Ru₄CoPtAl₆ (space group P4/mmm), +0.5% biaxial strain in the (001) plane | GGA-PBEsol | atomic volume 13.1 A^3/atom
Bi2Te3-type In2Te3 (space group R-3m), at 2 GPa | r²SCAN+D3(BJ) | atomic volume 29.3 A^3/atom; vs measured: In2Te3 (F-43m) at ambient pressure: volume = 35.18 Å³/atom (diffraction)
TiNiAl6 (space group C2/m), at 10 GPa | MACE-MPA-0 (machine-learned potential) (remark: doubtful: it relaxed to a cell whose proportions differ from the given one's by over 8%) | atomic volume 13.9 A^3/atom
Sc3Sb2Te (space group C2/m), Immm order | r2SCAN meta-GGA | atomic volume 25.6 A^3/atom
AlBiO3 (space group C2/m) | r2SCAN meta-GGA | atomic volume 12.1 A^3/atom
CaSiF6 (space group R-3), -2% uniaxial strain along [0001] | HSE06 hybrid DFT (remark: doubtful: the pseudopotential, basis or grid may have caused an error) | atomic volume 14.7 A^3/atom
Pd₄PtNi₅ (space group C2/m) | GGA-PBEsol | atomic volume 12.7 A^3/atom
MnTcF₆ (space group Fm3̄m), spins ferromagnetic | r²SCAN0 | atomic volume 16.2 A^3/atom
Ga₃Sb₂ (space group R3̄m) | MACE-MPA-0 (machine-learned potential) | atomic volume 23.3 A^3/atom
GaLuO₃ (space group R3m) | MACE-MPA-0 (machine-learned potential) | atomic volume 13.0 A^3/atom
SnBi2HfO6 (space group R3) | HSE06 hybrid DFT | atomic volume 15.2 A^3/atom
Ni₃CuAl₂ (space group P3m1), -1.2% biaxial strain in the (11-20) plane | HISS | atomic volume 11.7 A^3/atom